Simulation summary

Task: estimate the the study of adsorption in HSE06 (starting from r2SCAN's structures) result for the tetragonal LiZr2Ge2PS (001) surface [#129].
Answer: adsorption energy E_ads of H at the HSE06 level 1.14 eV, adsorption energy E_ads of CO calculated with the HSE06 hybrid functional -0.38 eV and difference in adsorption energy (H minus CO) at the HSE06 level 1.52 eV

Q: What does r²SCAN give for tetragonal Ti3Ga [#139]?
A: The modulus of rigidity (G) is 66 GPa and the Young's modulus (Y) is 166 GPa.

Q: What does RPBE give for the orthorhombic Ir4SnSb3 (001) surface [#59] (slab: large)?
A: The H adsorption energy (RPBE) is -0.36 eV, the S adsorption energy (RPBE) is -0.24 eV and the ΔE_H* − ΔE_S* (RPBE) is -0.12 eV.

Task: estimate the r²SCAN result for cubic TmIr [#221] (spin polarization neglected).
Answer: formation energy -1.0 eV/atom

Task: estimate the r²SCAN result for monoclinic Co2SiP5 [#12].
Answer: magnetization M 0.0 μ_B/atom

Task: estimate the r²SCAN result for monoclinic ScGaO3 [#12].
Answer: modulus of rigidity (G) 71 GPa and Young's modulus (Y) 185 GPa

Q: What does r²SCAN give for tetragonal GaB26As27 [#119]?
A: The magnetization M is 0.0 μ_B/atom.

Task: estimate the r²SCAN result for tetragonal Co2Ni2Zn [#139].
Answer: compression modulus 196 GPa

Task: estimate the MS2 result for Sr3Zn3Ge4O14 [P1].
Answer: formation energy -2.1 eV/atom

Task: estimate the r2SCAN+U, scaled to measurement result for tetragonal SrWO4 (strontium tungsten oxide) [#125].
Answer: r2SCAN+U-derived photon energy of Mn(II) emission 2.17 eV

Q: What does HSE give for orthorhombic Bi3Ni2CoO8 [#26]?
A: The calculated energy gap is 2.5 eV.

Task: estimate the r2SCAN+rVV10 result for rhombohedral SrSnTe2 [#166].
Answer: modulus of rigidity (G) 24 GPa and Young's modulus (Y) 60 GPa

Task: estimate the r2SCAN+rVV10 result for the rhombohedral Ti5Fe2Ru8Sn2Si3 (11-20) surface [#166].
Answer: surface energy σ 2.7 J/m2

Q: What does r²SCAN give for trigonal TlZr2CSe2 [#164]?
A: The formation energy is -1.1 eV/atom.

Task: estimate the HSE result for rhombohedral TlFe(BO3)2 [#148].
Answer: calculated energy gap 3.4 eV

Q: What does r2SCAN+rVV10 give for HfSiSe [P-3m1]?
A: The compression modulus is 58 GPa.

Task: estimate the r2SCAN+U result for monoclinic MnTa2(P2O7)3 [#14] (remark: the magnetic order is undecided).
Answer: site magnetic moment (max.) 4.25 Bohr magnetons, saturation magnetic polarisation J_s 0.14 T and lowest energy among non-FM spin configurations, referenced to FM 0.0 meV per magnetic atom

Task: estimate the r2SCAN+rVV10 result for La3CNCl2 [R3m].
Answer: magnetization M 0.0 μ_B/atom

Task: estimate the r2SCAN+rVV10 result for tetragonal BaLa2ZnSe4S [#140].
Answer: calculated energy gap 1.5 eV

Q: What does r²SCAN give for Ag3HgRu4O12 [P1]?
A: The volume is 13 Å³ per atom.

Q: What does r²SCAN give for the hexagonal Mo2GeC (10-13) surface [#194]?
A: The surface energy σ is 1.6 J/m2.

Q: What does r²SCAN give for monoclinic KSc4O6 [#11]?
A: The ρ_calc is 3.36 g cm⁻³, the energy relative to competing phases is 141 meV per atom, the cohesion energy is 6.46 eV/atom and the DOS at E_F is 0.40 per eV per atom.

Task: estimate the r²SCAN result for monoclinic MgV2Si4O10F2 [#12].
Answer: formation energy -3.0 eV/atom

Q: What does r2SCAN+rVV10 give for NaBa2La5Zn16Al8 [Pmmm]?
A: The elongation of the Wulff shape is 1, the degree of flatness of the equilibrium particle shape is 1.38, the Wulff area ratio A_{hkl}/A_total for the dominant form is 37 %, the ⟨γ⟩_Wulff is 1.01 J/m2, the E_f of a 5 nm nanoparticle is -0.177 eV/atom and the equilibrium crystal shape (ECS) sphericity Ψ is 0.89.

Task: estimate the r²SCAN result for orthorhombic YIrSe3 [#62].
Answer: ρ_calc 8.18 g cm⁻³, energy relative to competing phases 73 meV per atom and cohesion energy 4.98 eV/atom

Task: estimate the r2SCAN+rVV10 result for trigonal CsPt2Te3 [#164].
Answer: compression modulus 25 GPa

Q: What does a Pourbaix diagram (r2SCAN+rVV10, with tabulated energies of ions and oxides) give for trigonal Mg16GeTe18 [#143] (pH: 7)?
A: The Gibbs free energy relative to the stable Pourbaix phases at 1.23 V and pH 7 is 4.11 eV/atom, the atomic fraction lost to dissolution or gas evolution at pH 7 and 1.23 V (excluding O and H) is 100 % and the Pilling–Bedworth ratio for the O-containing solids formed at pH 7 and 1.23 V is 0.0.

Q: What does r²SCAN give for the monoclinic Co2Ge3 (31-3) surface [#15]?
A: The E_vac − E_F is 4.6 eV.

Q: What does r²SCAN give for hexagonal ReOsB3 [#186]?
A: The magnetization M is 0.0 μ_B/atom.

Task: estimate the r²SCAN result for rhombohedral Mn6Co13 [#148].
Answer: compression modulus 182 GPa

Q: What does r²SCAN give for cubic HfZr3C3 [#221]?
A: The ρ_calc is 7.94 g cm⁻³, the energy relative to competing phases is 128 meV per atom, the cohesion energy is 7.43 eV/atom and the DOS at E_F is 0.26 per eV per atom.

Task: estimate the r2SCAN+D4 result for trigonal Bi (elemental bismuth) [#164] (spin polarization neglected).
Answer: ρ_calc 9.52 g cm⁻³ and DOS at E_F 0.114 per eV per atom
Measurements on Bi (A7, R-3m) find a density of 9.8 g/cm³ (293 K).